{"formula": "Ta₂O₅", "sg": "#59", "case": "+1.5% (001) biaxial strain", "xc": "GGA-PBEsol", "electron effective mass m* [mₑ]": 0.41}
{"formula": "SbAs", "sg": "P21/m", "measured": "SbAs (R3m): band gap 0 eV (metallic, no gap)", "xc": "LDA", "calculated band gap E_g [eV]": 0.00}
{"formula": "SrAl₂TiO₆", "sg": "#155", "xc": "GGA-PBEsol", "remark": "doubtful", "electron effective mass m* [mₑ]": 1.50}
{"formula": "diopside (CaMgSi₂O₆)", "sg": "#15", "case": "-2% (001) biaxial strain", "measured": "unstrained CaMgSi2O6 (C2/c): volume 10.98 Å³/atom (diffraction)", "xc": "r²SCAN", "atomic volume [Å^3/atom]": 10.6}
{"formula": "tetragonal Pt₂Si", "case": "+1% biaxial (001) strain at constant perpendicular cell length", "xc": "GGA-PBEsol", "mean nearest-neighbour distance [Å]": 2.479, "distance from platinum to the closest atom in its first coordination shell [Å]": 2.479, "longest Pt–neighbour distance in the first coordination sphere [Å]": 2.972}
{"formula": "As₂Se₃", "case": "2D form, uniaxially strained in-plane by +1.2%, normal to a shortest lattice vector", "xc": "r²SCAN", "ionization potential (IP) [eV]": 5.36}
{"formula": "Li₂NbBiO₆", "sg": "#148", "xc": "AM05", "calculated minimum direct energy gap [eV]": 1.323}
{"formula": "PbGe₂C", "sg": "#156", "xc": "SCAN", "density of states within about 0.2 eV of the Fermi energy [states/eV per atom]": 0.452, "Fermi velocity averaged over the Fermi surface [10⁵ m/s]": 7.350}
{"formula": "Si3C", "sg": "R3m", "xc": "PBE+D3(BJ)", "min. optical phonon freq. at Γ (imag. as negative) [cm^-1]": 145.3}
{"formula": "β-Pb3P2O8", "sg": "R-3m", "case": "+3% biaxial strain in the (11-20) plane", "xc": "rev-vdW-DF2", "calculated band gap E_g [eV]": 3.26}
{"formula": "Sr₂ZrMnO₆", "sg": "#123", "xc": "r²SCAN", "remark": "not the ground state; doubtful", "hole effective mass m_h* harmonically averaged over directions [mₑ]": 1.334}
{"formula": "ordered Hg₀.₈Zn₀.₂Se", "sg": "#160", "xc": "Stillinger-Weber (force field)", "elastic stiffness c44 [GPa]": 16.51, "isotropic Poisson ratio (VRH)": 0.338, "longitudinal sound speed in the polycrystalline material [km/s]": 3.228, "S-wave velocity of the polycrystalline material [km/s]": 1.597, "θ_D from elastic constants [K]": 178.1}
{"formula": "RuNiSi4", "sg": "R-3m", "case": "at 5 GPa", "xc": "GGA-PBEsol", "atomic volume [Å^3/atom]": 13.5}
{"formula": "6H-SiC", "sg": "#186", "case": "+4.5% (0001) biaxial strain", "measured": "unstrained SiC (3C, F-43m): smallest direct gap 6.0 eV (298 K)", "xc": "GLLB-SC", "calculated minimum direct energy gap [eV]": 4.225}
{"formula": "InAlPAs", "sg": "#6", "xc": "GGA-PBE", "calculated band gap E_g [eV]": 1.09}
{"formula": "SrCu₂Sb₂", "sg": "#129", "case": "+1% biaxial (001) strain at constant perpendicular cell length", "xc": "GGA-PBEsol", "density of states within about 0.2 eV of the Fermi energy [states/eV per atom]": 0.309, "strain-induced change in total energy [meV/atom]": 1.850, "average in-plane normal stress (+ tensile, − compressive) [GPa]": 1.477}
{"formula": "BiTaTe₄", "sg": "#31", "xc": "PBE+D3(BJ)", "formation energy [eV per atom]": -0.16}
{"formula": "Co₂OTe", "sg": "#11", "xc": "PBE+U", "net spin moment [μB/atom]": 0.00}
{"formula": "LaGaO₃", "sg": "#74", "case": "ε_[001] = -0.75%, uniaxial", "xc": "GGA-PBE", "electron effective mass m* [mₑ]": 0.41}
{"formula": "Pb₂HfTiO₆", "sg": "#123", "xc": "PBE+rVV10L", "atomic volume [Å^3/atom]": 13.3}
{"formula": "ordered Ga₀.₅Al₀.₅N", "sg": "#156", "case": "+1% (11-20) biaxial strain", "xc": "GGA-PBEsol", "out-of-plane strain normal to (11-20) [%]": -0.599}
{"formula": "PtBrCl", "sg": "#9", "case": "+1.5% biaxial (010) strain at constant perpendicular cell length", "xc": "rev-vdW-DF2", "electron effective mass m* [mₑ]": 0.60}
{"formula": "Pd", "sg": "#225", "case": "ε_[111] = +0.5%, uniaxial", "xc": "MEAM (force field)", "strain-induced change in total energy [meV/atom]": 0.217, "applied uniaxial stress (σ > 0 for tension) [GPa]": 0.945}
{"formula": "zinc-blende ZnSe", "sg": "F-43m", "case": "-2.25% biaxial strain in the (110) plane, other dimensions held", "xc": "GGA-PBEsol", "mean nearest-neighbour distance [Å]": 2.401, "distance from selenium to the closest atom in its first coordination shell [Å]": 2.401, "longest Se–neighbour distance in the first coordination sphere [Å]": 2.409}